Calculated properties

We ran HSE06 hybrid DFT on DyNbO4 (space group I41/a) (remark: 4f levels left out) and found that its theoretical minimum direct band gap is 5.63 eV. When DyNbO4 (C2/c) is measured, the optical gap is 4.93 eV (from a fit with excitons, not a Tauc plot, at room temperature, by diffuse reflectance, on a powder).

We ran r2SCAN meta-GGA on Cu2CaS2 (space group P4_2/m, No. 84) and found that its magnetization M is 0.00 μB per atom.

When strained Si (ε = +0.6%) doped to N_Al = 1 × 10¹³ cm⁻³ is calculated with VASP (r²SCAN), the BE is 37.5 meV and the root-mean-square radius √⟨r²⟩ is 2.80 nm.

We ran DFT (PBE) on the (100) surface of AcTe (space group Fm-3m) and found that its surface energy per unit area is 0.35 J/m^2.

We ran r²SCAN+rVV10 on VCrSe2Cl2 (space group Pmm2, No. 25) and found that its layer exfoliation energy is 16.8 meV Å⁻².

When AlGaSeS2 (space group P-3m1, No. 164) is calculated with optB86b-vdW, the volumetric mass density is 3.75 g/cm^3.

We ran PET-MAD, by classical dynamics on cubic barium stannate (space group Pm-3m, No. 221) (element: O, temperature: 1200, vacancies: 2) and found that its activation energy of oxygen self-diffusion with 2% vacancies on the oxygen sublattice from molecular dynamics with a universal machine-learning interatomic potential is 0.78 eV.

We ran DFT (PBEsol) on the Rh/Co2/Re1/Zn1 stack and found that its elastic energy of the magnetic layer and cap is 1.19 J/m^2.